Calculated properties

rhombohedral CdHg3SeTe3 (R3m, no. 160) by GGA-PBEsol => Hill shear modulus 13.60 GPa, VRH-averaged elastic modulus E 36.93 GPa, C11 64.73 GPa, C12 33.42 GPa, C13 30.32 GPa, C33 72.05 GPa
rhombohedral Cs2AuH (R-3m, no. 166) by HSE06 hybrid DFT => formation enthalpy -0.20 eV/atom
orthorhombic TiSiO4 (Pnc2, no. 30) by r2SCAN meta-GGA => theoretical band gap 2.69 eV
monoclinic In2GeBr2I2 (C2/m, no. 12) by r2SCAN meta-GGA (remark: doubtful: it relaxed to a cell whose proportions differ from the given one's by over 8%) => direction-averaged hole mass m_h (harmonic mean) 0.656 m0, Hill shear modulus 5.63 GPa, VRH-averaged elastic modulus E 15.27 GPa, Poisson's ratio ν_H in the Hill approximation 0.356, isotropic aggregate V_P 2.284 km/s
tetragonal TaRu (P4/nmm, no. 129) by DFT-LDA => volume per atom 15.4 Å³ per atom; vs experimental value: TaRu (P4/mmm): volume = 15.37 Å³/atom (diffraction)
PtTe (P42/mmc) by GGA-PBEsol => density of electronic states g(E) within roughly 0.2 eV on either side of the Fermi level 0.126 states/eV per atom, Drude ħω_p (rms average over x, y and z) 1.533 eV, ħω_p,ab 1.204 eV, intraband plasma energy for polarisation parallel to the c axis 2.038 eV, directionally averaged resistivity–mean free path product 105.7 10⁻¹⁶ Ω m², basal-plane ρλ 156.6 10⁻¹⁶ Ω m²
rhombohedral In7N2P4As (R3m, no. 160), [11-20] axis strained by -2.25%, remaining dimensions unchanged by HSE06 hybrid DFT => theoretical min. direct gap 0.259 eV, strain energy 4.298 meV/atom, uniaxial stress (+ tensile, − compressive) -2.963 GPa
tetragonal Ca10CuAg (I4/mmm, no. 139) by HSE06 hybrid DFT => volume per atom 37.3 Å³ per atom
tetragonal SrHfO3 (I4/mcm, no. 140), biaxially strained by +3% in the (100) plane by r2SCAN meta-GGA => lattice constant c 8.543 angstrom, calculated density 7.339 g/cm^3, mean nearest-neighbour (NN) spacing 2.209 angstrom, shortest Hf–X distance (X in the first shell) 2.079 angstrom, maximum first-shell Hf–neighbour separation r_max 2.136 angstrom, strain along the (100) plane normal -2.039 %; vs experimental value: unstrained SrHfO3 (orthorhombic perovskite, Pnma): density = 7.6 g/cm³
rhombohedral SrLa2HfO6 (R3, no. 146) by RS-DDH => theoretical band gap 6.45 eV
sulvanite-type Cu3TaTe4 by PET-OMat-S (machine-learned potential) => formation enthalpy -0.27 eV/atom
Hf2TaCN2 (I4mm) by WC => density of electronic states g(E) within roughly 0.2 eV on either side of the Fermi level 0.270 states/eV per atom
orthorhombic Sc3Se2S (Immm, no. 71), [001] axis strained by +2%, remaining dimensions unchanged by SevenNet-0 (machine-learned potential) (remark: without LO-TO splitting) => highest phonon wavenumber at q = 0 (without LO–TO splitting) 248 cm⁻¹
rhombohedral B7P2As3Sb2 (R3m, no. 160), +3.6% biaxial (11-20) strain at constant perpendicular cell length by CAM-B3LYP => theoretical min. direct gap 4.504 eV, strain energy 40.18 meV/atom, average of the two in-plane principal stresses (tension taken as positive) 11.60 GPa
rhombohedral BaPbSe2 (R-3m, no. 166) by PET-OMat-S (machine-learned potential) => C44 32.36 GPa, Poisson's ratio ν_H in the Hill approximation 0.273, isotropic aggregate V_P 3.351 km/s, shear sound speed (polycrystalline) 1.872 km/s, Debye temperature from elastic constants 192.1 K
MgRh2In (Fm-3m) by GGA-PBEsol (remark: without LO-TO splitting) => highest phonon wavenumber at q = 0 (without LO–TO splitting) 286 cm⁻¹